First-principles data

* wurtzite GaAs (P6₃mc, #186), fixed AlAs cell: GFN1-xTB (tight binding) bulk modulus 96 GPa; vs measured: unstrained GaAs (F-43m): bulk modulus 75.2 GPa (300 K)
* Ga₂Al₃As₅ (I4̄m2, #119): GGA-PBE (remark: doubtful) one-third of the trace of the high-frequency dielectric tensor 11.47, long-wavelength index of refraction (isotropic average) 3.387
* KLaHf2S6 (P4/mmm): GGA-PBE formation enthalpy -1.67 eV atom⁻¹
* Hf₄VC₅ (R3̄m, #166): GGA-PBEsol density 11.90 g/cm³, average distance from each atom to its closest neighbor 2.247 Å, lattice constant a 3.200 Å, c-axis length 38.93 Å, ⟨d⟩ from the Hf site to its 6 NNs 2.282 Å
* MgCd₂HgSe₄ (Pmm2, #25), uniaxial strain ε = +1.5% along [010]: GLLB-SC me* 0.11 m_e
* CsReS₄ (I4₁/amd, #141): GGA-PBE formation enthalpy -0.65 eV atom⁻¹
* ScNaF₄ (R3̄m, #166), uniaxial [0001] strain of +2.4%, laterally clamped: GGA-PBE calculated minimum direct band gap 6.088 eV
* Na2FeCdAs2 (P-4m2), spins alternating (110) planes: GGA-PBE net spin moment 0.00 μB/atom
* AlGa₃P₃N (R3m, #160): r²SCAN V/N 17.9 A^3/atom
* ScGaN2 (R-3m): GGA-PBEsol V/N 10.3 A^3/atom
* BaTiO₃ (C222₁, #20): GGA-PBE calculated minimum direct band gap 2.032 eV; vs measured: BaTiO3 (P4mm): smallest direct gap 3.05 eV (298 K, optical absorption)
* Ag2CuAl (P3m1): MACE-MPA-0 (machine-learned potential) second-order elastic constant C44 33.45 GPa, ν_VRH 0.342, longitudinal sound speed in the polycrystalline material 4.070 km/s, transverse sound velocity vt of the polycrystalline aggregate 1.996 km/s, ΘD (elastic) 265.1 K
* SrWO4 (I41/amd), on the lattice of CaWO4: r²SCAN calculated minimum direct band gap 5.100 eV
* In6GaSb2As5 (R3m): PET-MAD-S 1.6 (machine-learned potential) isotropic shear modulus μ (Hill approximation) 24.09 GPa, Young's modulus E in the Hill approximation 62.53 GPa, second-order elastic constant C11 86.31 GPa, second-order elastic constant C12 35.10 GPa, second-order elastic constant C13 30.31 GPa, second-order elastic constant C33 100.4 GPa
* Cs₂ZrF₄Br₂ (P4/mmm, #123), uniaxial strain ε = +1% along [001]: SCAN (remark: doubtful) electronic density of states at the Fermi level N(EF) 0.426 states/eV per atom
* Ba2ZrTiO6 (Amm2), -3% biaxial strain in the (001) plane: rigid-ion Morse (force field) (remark: doubtful) V/N 13.3 A^3/atom
* BaCaHfZrO6 (I-4), +0.5% biaxial strain in the (100) plane: r²SCAN me* 1.19 m_e
* NbSi₄CGe₄ (R3m, #160): DFT-LDA formation enthalpy 0.35 eV atom⁻¹
* BaCaTi₂O₆ (Imm2, #44), uniaxial strain ε = -3% along [100]: GGA-PBE (remark: doubtful) maximum first-shell bond length around titanium 2.146 Å
* Hf2SnSiO8 (Cmm2), -1.5% biaxial strain in the (010) plane: mBJ me* 0.58 m_e
* Na₂Ge₂Se₅ (Cmcm, #63): GGA-PBEsol lattice constant a 13.32 Å, unit-cell edge length b 13.38 Å, c-axis length 10.98 Å, density 3.980 g/cm³, average distance from each atom to its closest neighbor 2.491 Å, minimum first-shell distance around Se 2.304 Å; vs measured: a = 13.507, b = 13.363, c = 11.034 Å (diffraction, on the paper's own axes); Na2Ge2Se5 (orthorhombic, first modification): density 4.071 g/cm³ (X-ray density)
* α-MoSi₂, under 6 GPa pressure: PET-OMAD-S (machine-learned potential) frequency of the lowest Γ-point optical mode (negative values denote imaginary frequencies) 290.6 cm-1
* gamma-WO₃, (001) biaxial strain, ε = +1.6%: GGA-PBEsol maximum first-shell bond length around tungsten 2.090 Å, (001) out-of-plane strain -1.321 %
* Zn2NBr, sheet: r2SCAN+D3(BJ) (remark: doubtful) ionization potential 4.36 eV
* Fe₃AlH (Pm3̄m, #221), uniaxial [110] strain of -2.4%, laterally clamped: GGA-PBEsol net spin moment 1.22 μB/atom
* InGa₂B₂P₅ (I4̄m2, #119): HSE03 calculated energy gap 1.00 eV
* cuprite-type Ag2O (Pn-3m): PBE+D3 (remark: doubtful) second-order elastic constant C11 69.13 GPa, second-order elastic constant C12 70.19 GPa, second-order elastic constant C44 2.35 GPa
* Sb₂Se₈I (I422, #97): PW91 (remark: doubtful: it includes the strain energy of another functional's geometry) formation enthalpy 0.04 eV atom⁻¹
* La₂NiZnS₆ (R3̄, #148), (0001) biaxial strain, ε = +3%: GGA-PBE lattice constant a 7.126 Å, c-axis length 13.99 Å, density 4.813 g/cm³, average distance from each atom to its closest neighbor 2.488 Å, minimum first-shell distance around Ni 2.356 Å, maximum first-shell bond length around nickel 2.356 Å
* Mg₁₀AlAs (Amm2, #38), uniaxial strain ε = +1.2% along [010]: GGA-PBEsol maximum first-shell bond length around magnesium 3.274 Å, mean lateral strain ε_lat -0.310 %
* ZrTi₂N₃ (Immm, #71), uniaxial strain ε = -3% along [010]: GGA-PBE maximum first-shell bond length around titanium 2.242 Å, mean lateral strain ε_lat 0.748 %
* VO₂ (I4₁/amd, #141): GGA-PBE density 4.163 g/cm³, average distance from each atom to its closest neighbor 1.925 Å, lattice constant a 3.771 Å, c-axis length 9.308 Å, ⟨d⟩ from the V site to its 6 NNs 1.929 Å; vs measured: VO2 (P21/c): density 4.65 g/cm³ (specific gravity)